Simulation summary

Ni3In2PBr (R3m, No. 160) by PET-OMat-S (machine-learned potential) → elastic constant C44 33.63 GPa, Poisson's ratio (Hill average) 0.294, longitudinal speed of sound in a polycrystal 3.975 km/s, transverse speed of sound in a polycrystal 2.148 km/s, elastic Debye temperature 276.6 K
HfN (P63/mmc) by PET-OMAD-S (machine-learned potential) → elastic constant C44 139.2 GPa, Poisson's ratio (Hill average) 0.245, longitudinal speed of sound in a polycrystal 5.663 km/s, transverse speed of sound in a polycrystal 3.291 km/s, elastic Debye temperature 483.9 K; vs experimental value: HfN (Fm-3m): Poisson's ratio 0.28 (sound velocity), Debye temperature 421 K (calorimetric)
Ga7N4As3 (R3m, No. 160) by PET-OMAD-S (machine-learned potential) → elastic constant C44 47.34 GPa, Poisson's ratio (Hill average) 0.318, Vickers hardness (empirical estimate) 6.371 GPa, longitudinal speed of sound in a polycrystal 5.222 km/s, transverse speed of sound in a polycrystal 2.697 km/s, elastic Debye temperature 358.9 K
Cd3Zn3S4Se2 (P3m1, No. 156) by Stillinger-Weber (force field) → elastic constant C44 33.78 GPa
Cd4S2SeTe (P3m1, No. 156) by Stillinger-Weber (force field) → elastic constant C44 29.03 GPa, Poisson's ratio (Hill average) 0.259, longitudinal speed of sound in a polycrystal 4.159 km/s, transverse speed of sound in a polycrystal 2.371 km/s, elastic Debye temperature 259.6 K
Rh (Fm-3m) by PBE → elastic constant C44 181.8 GPa; vs experimental value: C44 184 GPa (fcc, 300 K)
ZrHfO4 (R-3m), on the lattice of ZrTiO4 by MACE-MPA-0 (machine-learned potential) → elastic constant C44 182.9 GPa, Poisson's ratio (Hill average) 0.345, longitudinal speed of sound in a polycrystal 7.337 km/s, transverse speed of sound in a polycrystal 3.571 km/s, elastic Debye temperature 546.7 K
ZrSi5C6 (P3m1, No. 156) by GFN1-xTB (tight binding) → elastic constant C44 -79.86 GPa
Mg2TiZrO6 (R3) by MACE-MPA-0 (machine-learned potential) → elastic constant C44 68.58 GPa, Poisson's ratio (Hill average) 0.279, longitudinal speed of sound in a polycrystal 7.692 km/s, transverse speed of sound in a polycrystal 4.256 km/s, elastic Debye temperature 628.7 K
lead zinc telluride (PbZnTe2) (R-3m, No. 166) by PET-OMat-S (machine-learned potential) → elastic constant C44 13.42 GPa, Poisson's ratio (Hill average) 0.395, longitudinal speed of sound in a polycrystal 2.791 km/s, transverse speed of sound in a polycrystal 1.163 km/s, elastic Debye temperature 127.0 K
Pt-Pd-Ni compound PtPdNi2 (R3m, No. 160) by MACE-MPA-0 (machine-learned potential) → elastic constant C44 62.85 GPa, Poisson's ratio (Hill average) 0.337, longitudinal speed of sound in a polycrystal 4.828 km/s, transverse speed of sound in a polycrystal 2.394 km/s, elastic Debye temperature 336.0 K
antiperovskite Co3GaN by PBEsol → elastic constant C44 88.75 GPa, largest spin moment on one atom 0.797 μB, Poisson's ratio (Hill average) 0.306, longitudinal speed of sound in a polycrystal 6.705 km/s, transverse speed of sound in a polycrystal 3.543 km/s, elastic Debye temperature 545.5 K
Pt-Cd-Zn compound PtCd2Zn (P4/mmm, No. 123) by PBEsol → elastic constant C44 45.89 GPa
sodium bismuth titanate (P4mm, No. 99) by SevenNet-l3i5+D3(BJ) (machine-learned potential) → elastic constant C44 34.56 GPa, Poisson's ratio (Hill average) 0.295
lead iron zirconium oxide (PbFe2ZrO6) (R3, No. 146) by SevenNet-l3i5 (machine-learned potential) → elastic constant C44 40.35 GPa, Poisson's ratio (Hill average) 0.322, longitudinal speed of sound in a polycrystal 5.298 km/s, transverse speed of sound in a polycrystal 2.715 km/s, elastic Debye temperature 389.3 K
strontium hafnium vanadium oxide (Sr3HfVO7) (I4mm, No. 107) by CHGNet 0.3.0 (machine-learned potential) → elastic constant C44 46.03 GPa, Poisson's ratio (Hill average) 0.299, longitudinal speed of sound in a polycrystal 5.874 km/s, transverse speed of sound in a polycrystal 3.147 km/s, elastic Debye temperature 432.9 K